Computed values

As measured, unstrained MnCo2Ge (Fm-3m) has an ordered moment of 3.25 μB (for Mn, XMCD). When MnCo<sub>2</sub>Ge (space group Fm-3m, cubic) (+2% (111) biaxial strain, out-of-plane dimension fixed) is calculated with TM, the near-Fermi-level density of states (DOS, window half-width ≈ 0.2 eV) is 0.344 states/eV per atom, the mean Fermi velocity ⟨v<sub>F</sub>⟩ is 4.771 10⁵ m/s, the spin polarization P close to the Fermi level is 96.31 % and the largest local spin magnetic moment μ<sub>spin</sub> is 3.065 Bohr magnetons.
When TaIr<sub>5</sub> (space group C2/m, monoclinic) (at the lattice parameters of TaPt<sub>5</sub>) is calculated with PBEsol, the near-Fermi-level density of states (DOS, window half-width ≈ 0.2 eV) is 0.932 states/eV per atom, the Voigt–Reuss–Hill shear modulus is 173.0 GPa, the E<sub>Hill</sub> is 429.2 GPa, the Hill-averaged Poisson ratio is 0.241, the polycrystalline longitudinal sound velocity is 4.948 km s⁻¹ and the polycrystalline shear wave velocity is 2.891 km s⁻¹.
When Ru3CoAgAl4 (space group Fmm2) (+3.6% biaxial strain in the (001) plane, other dimensions held) is calculated with PBEsol (remark: doubtful: the average over energy may be far from the value at the Fermi level itself, and can even change the other way), the near-Fermi-level density of states (DOS, window half-width ≈ 0.2 eV) is 0.770 states/eV per atom.
We ran HSE12s on Cu2AuAl (space group P4/mmm) and found that its near-Fermi-level density of states (DOS, window half-width ≈ 0.2 eV) is 0.230 states/eV per atom and its mean Fermi velocity ⟨v<sub>F</sub>⟩ is 12.81 10⁵ m/s.
We ran PBEsol on Hf<sub>3</sub>PdCu<sub>2</sub>Zn<sub>3</sub> (space group P-62m, hexagonal) (remark: doubtful) and found that its near-Fermi-level density of states (DOS, window half-width ≈ 0.2 eV) is 0.691 states/eV per atom.
We ran r2SCAN on Ni<sub>2</sub>AgCu<sub>5</sub> (space group C2/m, monoclinic) (uniaxial [001] strain of +3%, laterally clamped) and found that its near-Fermi-level density of states (DOS, window half-width ≈ 0.2 eV) is 0.485 states/eV per atom, its spin polarization P close to the Fermi level is -27.64 %, its largest local spin magnetic moment μ<sub>spin</sub> is 0.461 Bohr magnetons, its energy difference ΔE with respect to the unstrained lattice is 8.304 meV atom⁻¹ and its axial stress under uniaxial loading (tensile positive) is 7.049 GPa.
We ran GFN1-xTB (tight binding) on WTiS<sub>2</sub>Se<sub>2</sub> (space group P3m1, trigonal) (remark: doubtful: it relaxed to a cell whose proportions differ from the given one's by over 8%) and found that its near-Fermi-level density of states (DOS, window half-width ≈ 0.2 eV) is 1.090 states/eV per atom.
When Ta2CoAl4 (space group Cm) is calculated with HSE06, the near-Fermi-level density of states (DOS, window half-width ≈ 0.2 eV) is 0.220 states/eV per atom, the spin polarization P close to the Fermi level is 13.68 % and the largest local spin magnetic moment μ<sub>spin</sub> is 1.841 Bohr magnetons.
We ran LDA on CoPd<sub>5</sub> (space group P-6m2, hexagonal) (under biaxial strain of +1.6% in the (0001) plane) and found that its near-Fermi-level density of states (DOS, window half-width ≈ 0.2 eV) is 1.528 states/eV per atom, its spin polarization P close to the Fermi level is -34.45 %, its largest local spin magnetic moment μ<sub>spin</sub> is 2.010 Bohr magnetons and its orbital moment of the most magnetic element is 0.135 Bohr magnetons.
We ran rev-vdW-DF2 on MoPt<sub>2</sub>Se<sub>6</sub> (space group C2/m, monoclinic) and found that its near-Fermi-level density of states (DOS, window half-width ≈ 0.2 eV) is 0.445 states/eV per atom, its spin polarization P close to the Fermi level is 8.01 % and its largest local spin magnetic moment μ<sub>spin</sub> is 1.152 Bohr magnetons.
We ran vdW-DF-cx on ZnSiS (space group P3m1, trigonal) and found that its near-Fermi-level density of states (DOS, window half-width ≈ 0.2 eV) is 0.304 states/eV per atom and its mean Fermi velocity ⟨v<sub>F</sub>⟩ is 8.658 10⁵ m/s.
When LiHfPd2 (space group Fm-3m) (on the lattice of MgHfPd2) is calculated with r2SCAN-L, the near-Fermi-level density of states (DOS, window half-width ≈ 0.2 eV) is 0.615 states/eV per atom and the mean Fermi velocity ⟨v<sub>F</sub>⟩ is 5.777 10⁵ m/s.
When Ti2Fe (space group I4/mmm) (+1.5% biaxial strain in the (110) plane) is calculated with PBEsol, the near-Fermi-level density of states (DOS, window half-width ≈ 0.2 eV) is 1.218 states/eV per atom, the mean Fermi velocity ⟨v<sub>F</sub>⟩ is 2.391 10⁵ m/s, the energy difference ΔE with respect to the unstrained lattice is 3.387 meV atom⁻¹ and the ⟨σ<sub>∥</sub>⟩ (tension positive) is 3.217 GPa.
We ran LAK on SrBa<sub>3</sub>Au<sub>4</sub> (space group P3m1, trigonal) (at the lattice parameters of SrCa<sub>3</sub>Au<sub>4</sub>) and found that its near-Fermi-level density of states (DOS, window half-width ≈ 0.2 eV) is 0.586 states/eV per atom.
When LaIrGe<sub>2</sub> (space group Cmcm, orthorhombic) is calculated with r2SCAN+SOC, the near-Fermi-level density of states (DOS, window half-width ≈ 0.2 eV) is 0.479 states/eV per atom.
We ran r2SCAN on Ru<sub>3</sub>Co<sub>4</sub>Sn<sub>2</sub> (space group P-3m1, trigonal) (remark: not the ground state) and found that its near-Fermi-level density of states (DOS, window half-width ≈ 0.2 eV) is 1.009 states/eV per atom, its spin polarization P close to the Fermi level is -26.16 % and its largest local spin magnetic moment μ<sub>spin</sub> is 1.822 Bohr magnetons.